{"formula": "NiCoSi4(101) surface", "sg": "P4/mmm", "case": "12.3 Å film", "xc": "DFT (LDA)", "electron work function [eV]": 5.03}
{"formula": "ZnMgSe2(10-10) surface", "sg": "P6_3mc", "case": "7.2 Å film", "xc": "HSE06@PBE", "EA [eV]": 3.81}
{"formula": "SnZn2O4(010) surface", "sg": "Pbam", "case": "4.9 Å film", "xc": "SevenNet-l3i5 (machine-learned potential)", "surface energy per unit area [J/m²]": 0.38}
{"formula": "Zr2TaC2N", "sg": "I4/mmm", "case": "Sn substituting for Zr, 1 in 10", "xc": "AM05", "remark": "doubtful: it includes the strain energy of another functional's geometry", "ΔE_sub [eV]": 5.85}
{"formula": "NbInO4(001) surface", "sg": "P2/c", "case": "5.1 Å film", "xc": "DFT-PBEsol", "computed minimum direct band gap [eV]": 2.782}
{"formula": "Ni", "sg": "Fm-3m", "case": "(111) surface, 7.9 Å film", "xc": "DFT (LDA)", "average nearest-neighbour interatomic distance [Å]": 2.403, "film thickness measured between the outermost atomic centers [Å]": 5.880, "shortest interatomic distance [Å]": 2.403}
{"formula": "spinel In2MgO4", "sg": "Fd-3m", "xc": "hybrid DFT (HSE06)", "computed width of the largest electronic gap close to EF [eV]": 3.538, "computed energy gap between occupied and unoccupied states [eV]": 3.538}
{"formula": "ZnMgO2(11-20) surface", "sg": "R3m", "case": "4.9 Å film", "xc": "HSE06@PBE", "computed minimum direct band gap [eV]": 3.822, "experimental value": "ZnMgO2 (alloy, P63mc): band gap = 4.5 eV (film)"}
{"formula": "Sn3S3TeSe2", "case": "sheet", "xc": "DFT-PBEsol", "computed energy gap [eV]": 0.49}
{"formula": "Pd4La2AsP3", "sg": "Amm2", "xc": "DFT-PBE", "D(E) averaged from about 0.4 eV below to about 0.4 eV above EF [states/eV per atom]": 0.311}
{"formula": "AlInN2", "sg": "R3m", "case": "point defect Zn_In, 1 in 7", "xc": "MACE-MPA-0 (machine-learned potential)", "ΔE_sub [eV]": 0.27}
{"formula": "D019 Ir3W(0001) surface", "case": "11.0 Å film", "xc": "DFT (r2SCAN)", "computed energy gap [eV]": 0.00}